Calculated properties

[SevenNet-0 (machine-learned potential)] HfZrTiN (Cm), 1 + 1 superlattice: volume per atom = 17 Å3/atom
[AFQMC] cubic CaSiO3 perovskite (No. 221): volume per atom = 9 Å3/atom; vs expt.: CaSiO3 (P-1): volume 12.56 Å³/atom (diffraction)
[PET-MAD-S 1.6 (machine-learned potential)] monoclinic NbMoAs2 (No. 7), 2 + 2 superlattice: volume per atom = 17 Å3/atom
[MACE-MPA-0 (machine-learned potential)] rhombohedral Sc2Ru3Co (No. 166): volume per atom = 16 Å3/atom
[MACE-MPA-0 (machine-learned potential)] antiperovskite Ba3SnO: volume per atom = 33 Å3/atom; vs expt.: volume 32.34 Å³/atom (diffraction)
[GGA-PBEsol] NbMo2 (P-3m1): volume per atom = 16 Å3/atom
[rev-vdW-DF2] trigonal InAsSSe2 (No. 156): volume per atom = 23 Å3/atom
[r2SCAN meta-GGA] rhombohedral Y3Sc3Zn2N2 (No. 166), 2 + 2 superlattice: volume per atom = 19 Å3/atom